First-principles data

Compound	Symmetry	Case	Method	Result	experimental value
InS₆Sc₃	R3	-	PBEsol	static dielectric constant 22.9	-
PtNiCu6	P4/mmm	-	r2SCAN-L	calculated bandgap 0.00 eV	-
Ca2Li2SeTeF2	P4mm	-	SevenNet-0 (machine-learned potential)	lowest q = 0 optical phonon frequency ν_opt (minus sign if imaginary) 67.53 cm^-1	-
CuSnSrZn₂	Imm2	at the lattice parameters of SrAuZn₂Sn	r²SCAN	average nearest-neighbor distance ⟨dNN⟩ 2.750 Å; ⟨dNN⟩ (Cu site, 5-fold coordination) 2.626 Å	-
LaNNiO	Pmmm	-	r2SCAN+rVV10	atomic volume 12.9 Å³ per atom	-
zincblende strontium monoxide	F-43m	-	HSE06	calculated bandgap 3.87 eV	SrO (Fm-3m): band gap = 5.7 eV
ordered KLiS₀.₅Se₀.₅	P4mm	-	BLYP	formation energy from the elements -1.45 eV/atom	-
BaMgS₂	Pnma	-	r²SCAN	directional harmonic mean hole mass ⟨1/mh*⟩⁻¹ 0.794 m0	-
CoGe₂Hf₂Pt	P3m1	-	r2SCAN+rVV10	atomic volume 16.4 Å³ per atom	-
AgAuBaSr	F-43m	-	HISS	C44 12.71 GPa; ν_VRH 0.298; polycrystalline P-wave velocity 2.616 km/s; transverse acoustic velocity vT in polycrystalline form 1.404 km/s; θD^el 147.3 K	-
Co₃Ru₃TaW	P4mm	-	LDA	formation energy from the elements -0.15 eV/atom	-
K₄NiP₂S₈	P-1	-	MACE-MPA-0+D3(BJ) (machine-learned potential)	lowest q = 0 optical phonon frequency ν_opt (minus sign if imaginary) 27.82 cm^-1	-